* stannite CdCu2GeTe4: r2SCAN heat of formation -0.23 eV per atom
* tetragonal NiPt6Ru [P4/mmm]: MS0 (remark: doubtful: it includes the strain energy of another functional's geometry) heat of formation -0.07 eV per atom
* 1T-niobium ditelluride [P-3m1]: vdW-DF3-opt2 cell volume per atom 26.6 Å³/atom; vs lab value: NbTe2 (C2/m): volume 26.20 Å³/atom (diffraction)
* orthorhombic ordered Zn0.5Cd0.5S0.25Se0.25Te0.5 [Amm2], -1.6% isotropic strain within the (001) plane: HSE06@PBE computed bandgap 1.29 eV
* monoclinic ordered LaMg2.5Zn1.5 [C2], in the La2Zn3Ag5 lattice: v2-sregTM computed bandgap 0.00 eV
* Bi2Se3 [P31c], -1% biaxial strain in the (10-10) plane: HSE06 computed bandgap 1.23 eV; vs lab value: unstrained Bi2Se3 (R-3m): band gap 0.29 eV
* orthorhombic sodium tetraselenophosphate [Pmn2_1]: PBEsol heat of formation -0.66 eV per atom
* Li2InGaS4 [I-42m]: PBEsol median optical transition energy 6.150 eV
* Au5AgSb [P4/mmm]: PET-OMat-S (machine-learned potential) Voigt–Reuss–Hill shear modulus 14.62 GPa, isotropic Young's modulus in the Voigt–Reuss–Hill (VRH) scheme 41.73 GPa, elastic modulus C11 110.8 GPa, elastic modulus C12 81.67 GPa, elastic modulus C13 90.47 GPa, elastic modulus C33 116.4 GPa
* orthorhombic NdS3 [Cmcm], at a pressure of 0.5 GPa: rev-vdW-DF2 magnetic moment per atom 0.72 μB/atom
* tetragonal Pd6TaSb [P4/mmm]: HSE06 frequency of the lowest Γ-point optical mode (negative values denote imaginary frequencies) 75.78 cm⁻¹
* tetragonal Mn2GdSi2 [I4/mmm], +0.8% isotropic strain within the (001) plane: PBEsol magnetic moment per atom 2.07 μB/atom; vs lab value: unstrained Mn2GdSi2 (ThCr2Si2 type, I4/mmm): saturation moment per atom 0.874 μB (powder, 4.2 K, at 20 kOe, Faraday method)
* tetragonal Pb2ZrBaO6 [P4mm]: HSE06 cell volume per atom 15.0 Å³/atom
* trigonal ScYCs2Se4 [P-3m1], in the Cs2YScS4 lattice: HSE06 computed smallest direct gap 3.150 eV, Voigt–Reuss–Hill shear modulus 31.15 GPa, isotropic Young's modulus in the Voigt–Reuss–Hill (VRH) scheme 80.33 GPa, elastic modulus C11 92.61 GPa, elastic modulus C12 43.19 GPa, elastic modulus C13 46.30 GPa
* monoclinic Ru7Si2O12 [C2/c], in the Fe7Si2O12 lattice: PBEsol+SOC electronic DOS in a window of about ±0.4 eV centered on the Fermi energy 0.699 states/eV per atom, largest on-site spin moment 1.701 μ_B, largest single-atom μ_orb (magnitude) 0.096 μ_B
* trigonal CrCdKBr6 [P312]: r2SCAN largest on-site spin moment 3.036 μ_B
* LaCrO3 [R-3c], -1.5% biaxial strain in the (10-10) plane: PBEsol magnetic moment per atom 0.00 μB/atom
* Hf2NbSe2Te4 [P3m1]: HSE06+D3(BJ) (remark: doubtful: it includes the strain energy of another functional's geometry) heat of formation -0.97 eV per atom
* rhombohedral Al3B4N6As [R3m]: PET-MAD-S 1.6 (machine-learned potential) cell volume per atom 8.9 Å³/atom
* CoRuCuAl2 [P4mm], +3.6% shear strain between [001] and [100]: PET-MAD-S 1.6 (machine-learned potential) E_strain 6.487 meV per atom, shear stress 4.718 GPa
* orthorhombic Cr2VTiN4 [Pmm2], at a pressure of 3 GPa: PBEsol+DMFT highest long-lived on-site d-electron moment in the paramagnetic (PM) phase 2.293 μ_B, largest instantaneous d-electron local moment 2.680 μ_B
* Ru2Ir9Co [P4/mmm]: r2SCAN magnetic moment per atom 0.18 μB/atom
* Ba2TiRuO6 [P4/mmm]: MACE-MPA-0 (machine-learned potential) Voigt–Reuss–Hill shear modulus 79.53 GPa, isotropic Young's modulus in the Voigt–Reuss–Hill (VRH) scheme 205.1 GPa, elastic modulus C11 249.4 GPa, elastic modulus C12 121.3 GPa, elastic modulus C13 120.0 GPa, elastic modulus C33 242.0 GPa
* orthorhombic ordered Y2Si0.5Ge0.5Te [Cmmm]: MGGAC electronic DOS in a window of about ±0.2 eV centered on the Fermi energy 0.203 states/eV per atom